Crystal	Space group	Case	Theory	Remark	Result	measured
TiCrAlC	P$\bar{3}$m1	under biaxial strain of +2% in the (0001) plane	PBE	-	calculated band gap 0.00 eV	-
rock-salt CaS	Fm-3m	-1.2% biaxial strain in the (111) plane	PBE	without LO-TO splitting	top optical phonon 224 cm-1	unstrained CaS (Fm-3m): highest zone-centre phonon = 229 cm⁻¹ (single crystal, infrared reflection)
ordered PtS$_{0.75}$Se$_{1.25}$	P3m1	P3m1 ordering, 12% unlike pairs	r²SCAN+D3(BJ)	-	volume 20.2 Å³/atom	-
bütschliite K$_{2}$CaC$_{2}$O$_{6}$	-	-	PBEsol+D3	-	mean electron mass 1.07 m_e	-